| crystal | symmetry | system | theory | remark | volume [Å³/atom] | expt. |
|---|---|---|---|---|---|---|
| aluminium antimonate | P3121, no. 152 | - | DFT-PBEsol | - | 15.3 | - |
| SnGe3Si2N8 | Pm, no. 6 | - | CHGNet 0.3.0 (machine-learned potential) | - | 12.8 | - |
| K2TaPO6 | Fm-3m | - | PET-OMAD-S (machine-learned potential) | - | 10.5 | - |
| MgZnSi2N4 | P21 | +0.8% uniaxial strain along [100] | DFT-PBEsol | - | 10.5 | - |
| Li12Au4SO11 | Amm2, no. 38 | uniaxially strained by -0.75% along [010] | DFT-PBEsol | - | 11.1 | - |
| Co2NiCu | Pmm2, no. 25 | (001) biaxial strain, ε = -1.2% | DFT (r2SCAN) | - | 10.7 | - |
| YScIn2N4 | P2/m, no. 10 | uniaxially strained by -0.5% along [100] | MACE-MPA-0 (machine-learned potential) | - | 13.0 | - |
| Nb2TiO6 | P-3m1, no. 164 | - | DFT-PBEsol | - | 9.8 | - |
| TaSSe | P63mc, no. 186 | under 1 GPa pressure | vdW-DF-C09 | - | 19.8 | - |
| Mo6Cu7 | R-3m, no. 166 | - | DFT-PBEsol | - | 13.0 | - |
| Mo3TlTe3 | P63/m, no. 176 | uniaxially strained by +0.75% along [11-20] | DFT-PBEsol | - | 25.0 | unstrained Mo3TlTe3 (P63/m): volume = 25.20 Å³/atom (diffraction) |
| Fe3Co4Pt | Cmmm | - | EAM (force field) | doubtful: it relaxed to a cell whose proportions differ from the given one's by over 8% | 11.4 | - |